compound & symmetry & method & result & observed \\
\hline
orthorhombic Sr₃Sb₄S₉ & No. 33 & r2SCAN+rVV10 & hydrostatic pressure coefficient of the energy gap -109 meV/GPa; theoretical band-gap deformation potential dE_g/d ln V 3.90 eV; theoretical direct-gap volume deformation potential aV 3.78 eV; incompressibility K 35.9 GPa & - \\
Na2Zn2O3 & P21/c & r2SCAN meta-GGA & hydrostatic pressure coefficient of the energy gap 24.0 meV/GPa; theoretical band-gap deformation potential dE_g/d ln V -1.95 eV; theoretical direct-gap volume deformation potential aV -1.95 eV; incompressibility K 81.1 GPa & - \\
RaRhF6 & R-3m & r2SCAN meta-GGA & hydrostatic pressure coefficient of the energy gap -11.6 meV/GPa; theoretical band-gap deformation potential dE_g/d ln V 0.61 eV; theoretical direct-gap volume deformation potential aV 0.61 eV; d ln μ/d ln V of the magnetic moment μ 0.05; incompressibility K 52.8 GPa & - \\
Cs2NaInF6 & Fm-3m & r2SCAN meta-GGA & hydrostatic pressure coefficient of the energy gap 83.6 meV/GPa; theoretical band-gap deformation potential dE_g/d ln V -3.39 eV; theoretical direct-gap volume deformation potential aV -4.16 eV; incompressibility K 40.6 GPa & - \\
tetragonal InSb₄F₁₃ & No. 82 & r2SCAN meta-GGA & hydrostatic pressure coefficient of the energy gap -192 meV/GPa; theoretical band-gap deformation potential dE_g/d ln V 4.12 eV; theoretical direct-gap volume deformation potential aV 3.71 eV; incompressibility K 21.4 GPa & - \\
rhombohedral Sr₃TeO₆ & No. 148 & r2SCAN meta-GGA & hydrostatic pressure coefficient of the energy gap 63.0 meV/GPa; theoretical band-gap deformation potential dE_g/d ln V -6.12 eV; theoretical direct-gap volume deformation potential aV -6.66 eV; incompressibility K 97.1 GPa & - \\
orthorhombic Y₂HfS₅ & No. 62 & r2SCAN meta-GGA & hydrostatic pressure coefficient of the energy gap -17.3 meV/GPa; theoretical band-gap deformation potential dE_g/d ln V 1.57 eV; theoretical direct-gap volume deformation potential aV 1.57 eV; incompressibility K 91.1 GPa & - \\
rhombohedral Na₃NiCo₃O₈ & No. 166 & r2SCAN+U & hydrostatic pressure coefficient of the energy gap -6.2 meV/GPa; theoretical band-gap deformation potential dE_g/d ln V 0.81 eV; theoretical direct-gap volume deformation potential aV 0.94 eV; incompressibility K 130 GPa & - \\
monoclinic Li₅ReO₆ & No. 12 & r2SCAN meta-GGA & hydrostatic pressure coefficient of the energy gap 4.4 meV/GPa; theoretical band-gap deformation potential dE_g/d ln V -0.41 eV; theoretical direct-gap volume deformation potential aV -0.52 eV; incompressibility K 93.3 GPa & - \\
triclinic C₁₄H₁₈N₂Ni₂O₁₄ & No. 2 & r2SCAN+U+rVV10 & hydrostatic pressure coefficient of the energy gap -14.8 meV/GPa; theoretical band-gap deformation potential dE_g/d ln V 0.38 eV; theoretical direct-gap volume deformation potential aV 0.38 eV; d ln μ/d ln V of the magnetic moment μ -0.01; incompressibility K 25.8 GPa & - \\
orthorhombic Y₅Mo₂O₁₂ & No. 31 & r2SCAN+U & hydrostatic pressure coefficient of the energy gap -12.2 meV/GPa; theoretical band-gap deformation potential dE_g/d ln V 1.96 eV; theoretical direct-gap volume deformation potential aV 1.64 eV; d ln μ/d ln V of the magnetic moment μ 4.73; incompressibility K 160 GPa & - \\
monoclinic LaNbO₄ & No. 13 & r2SCAN meta-GGA & hydrostatic pressure coefficient of the energy gap 6.0 meV/GPa; theoretical band-gap deformation potential dE_g/d ln V -0.84 eV; theoretical direct-gap volume deformation potential aV -1.25 eV; incompressibility K 140 GPa & LaNbO4 (C2/c): bulk modulus 111 GPa (high-pressure study to 3.3 GPa) \\
triclinic MnFeTi₂O₆ & No. 1 & r2SCAN+U & hydrostatic pressure coefficient of the energy gap -16.8 meV/GPa; theoretical band-gap deformation potential dE_g/d ln V 2.95 eV; theoretical direct-gap volume deformation potential aV 2.84 eV; d ln μ/d ln V of the magnetic moment μ 0.10; incompressibility K 176 GPa & - \\
monoclinic Sr₂Ti₃O₈ & No. 12 & r2SCAN meta-GGA & hydrostatic pressure coefficient of the energy gap 10.4 meV/GPa; theoretical band-gap deformation potential dE_g/d ln V -1.36 eV; theoretical direct-gap volume deformation potential aV -1.49 eV; incompressibility K 130 GPa & - \\
rock salt BaS & No. 225 & r2SCAN+rVV10 & hydrostatic pressure coefficient of the energy gap -31.5 meV/GPa; theoretical band-gap deformation potential dE_g/d ln V 1.47 eV; theoretical direct-gap volume deformation potential aV 2.12 eV; incompressibility K 46.6 GPa & bulk modulus 39.42 GPa (powder) \\
SnSi2O6 & C2/c & r2SCAN meta-GGA & hydrostatic pressure coefficient of the energy gap 59.7 meV/GPa; theoretical band-gap deformation potential dE_g/d ln V -6.45 eV; theoretical direct-gap volume deformation potential aV -7.04 eV; incompressibility K 108 GPa & - \\
orthorhombic SrCa₂Te₃ & No. 71 & r2SCAN+rVV10 & hydrostatic pressure coefficient of the energy gap -68.0 meV/GPa; theoretical band-gap deformation potential dE_g/d ln V 2.70 eV; theoretical direct-gap volume deformation potential aV 1.49 eV; incompressibility K 39.7 GPa & - \\
tetragonal AgI & P4/nmm & r2SCAN+rVV10 & hydrostatic pressure coefficient of the energy gap -114 meV/GPa; theoretical band-gap deformation potential dE_g/d ln V 1.96 eV; theoretical direct-gap volume deformation potential aV 1.96 eV; incompressibility K 17.1 GPa & AgI (wurtzite, P63mc): bulk modulus 23.84 GPa (298 K, adiabatic, Hill average of measured single-crystal constants, ultrasonic pulse) \\
BaMn(PO4)ClF & P21/c & r2SCAN+U & hydrostatic pressure coefficient of the energy gap 8.9 meV/GPa; theoretical band-gap deformation potential dE_g/d ln V -0.70 eV; theoretical direct-gap volume deformation potential aV -0.73 eV; d ln μ/d ln V of the magnetic moment μ 0.14; incompressibility K 78.1 GPa & - \\
monoclinic CrTaO₄ & No. 13 & r2SCAN+U & hydrostatic pressure coefficient of the energy gap -0.2 meV/GPa; theoretical band-gap deformation potential dE_g/d ln V 0.05 eV; theoretical direct-gap volume deformation potential aV -0.43 eV; d ln μ/d ln V of the magnetic moment μ 0.20; incompressibility K 221 GPa & CrTaO4 (alloy, P42/mnm): bulk modulus 181 GPa \\
orthorhombic Sr₂CaP₂ & No. 72 & r2SCAN+rVV10 & hydrostatic pressure coefficient of the energy gap -59.6 meV/GPa; theoretical band-gap deformation potential dE_g/d ln V 2.44 eV; theoretical direct-gap volume deformation potential aV 2.44 eV; incompressibility K 40.9 GPa & - \\
tetragonal NaI₃O₈ & No. 81 & r2SCAN meta-GGA & hydrostatic pressure coefficient of the energy gap -71.2 meV/GPa; theoretical band-gap deformation potential dE_g/d ln V 1.35 eV; theoretical direct-gap volume deformation potential aV 1.37 eV; incompressibility K 18.9 GPa & - \\
tetragonal Hf(P₂S₆)₂ & No. 88 & r2SCAN meta-GGA & hydrostatic pressure coefficient of the energy gap 0.0 meV/GPa; theoretical band-gap deformation potential dE_g/d ln V 0.00 eV; theoretical direct-gap volume deformation potential aV -0.46 eV; incompressibility K 23.7 GPa & - \\
BaZn3Sn4O12 & Im-3 & r2SCAN meta-GGA & hydrostatic pressure coefficient of the energy gap 40.7 meV/GPa; theoretical band-gap deformation potential dE_g/d ln V -7.68 eV; theoretical direct-gap volume deformation potential aV -7.61 eV; incompressibility K 189 GPa & - \\
6H-RbMgCl3 & P63/mmc & r2SCAN+rVV10 & hydrostatic pressure coefficient of the energy gap 170 meV/GPa; theoretical band-gap deformation potential dE_g/d ln V -5.46 eV; theoretical direct-gap volume deformation potential aV -5.46 eV; incompressibility K 32.2 GPa & - \\
Nowotny–Juza LiZnP & - & r2SCAN meta-GGA & hydrostatic pressure coefficient of the energy gap -24.1 meV/GPa; theoretical band-gap deformation potential dE_g/d ln V 1.69 eV; theoretical direct-gap volume deformation potential aV -5.93 eV; incompressibility K 70.0 GPa & - \\
cubic PdSnS & No. 198 & r2SCAN meta-GGA & hydrostatic pressure coefficient of the energy gap 5.3 meV/GPa; theoretical band-gap deformation potential dE_g/d ln V -0.55 eV; theoretical direct-gap volume deformation potential aV -0.71 eV; incompressibility K 103 GPa & - \\
orthorhombic Ba₂LaAlS₅ & No. 36 & r2SCAN+rVV10 & hydrostatic pressure coefficient of the energy gap -76.7 meV/GPa; theoretical band-gap deformation potential dE_g/d ln V 3.32 eV; theoretical direct-gap volume deformation potential aV 1.85 eV; incompressibility K 43.3 GPa & - \\
tetragonal AgAuAl₂Te₄ & No. 121 & r2SCAN+rVV10 & hydrostatic pressure coefficient of the energy gap 74.0 meV/GPa; theoretical band-gap deformation potential dE_g/d ln V -4.04 eV; theoretical direct-gap volume deformation potential aV -4.04 eV; incompressibility K 54.6 GPa & - \\
orthorhombic SrCa₃Mn₃TiO₁₂ & No. 38 & r2SCAN+U & hydrostatic pressure coefficient of the energy gap 24.9 meV/GPa; theoretical band-gap deformation potential dE_g/d ln V -4.83 eV; d ln μ/d ln V of the magnetic moment μ 0.40; incompressibility K 194 GPa & - \\
monoclinic NaCrW₂O₈ & No. 13 & r2SCAN+U & hydrostatic pressure coefficient of the energy gap -3.4 meV/GPa; theoretical band-gap deformation potential dE_g/d ln V 0.34 eV; theoretical direct-gap volume deformation potential aV -0.07 eV; d ln μ/d ln V of the magnetic moment μ 0.11; incompressibility K 102 GPa & - \\
triclinic C₁₃H₁₈Cl₂FeN₄O & No. 1 & r2SCAN+rVV10 & hydrostatic pressure coefficient of the energy gap 3.0 meV/GPa; theoretical band-gap deformation potential dE_g/d ln V -0.04 eV; theoretical direct-gap volume deformation potential aV -0.03 eV; d ln μ/d ln V of the magnetic moment μ -0.01; incompressibility K 14.6 GPa & - \\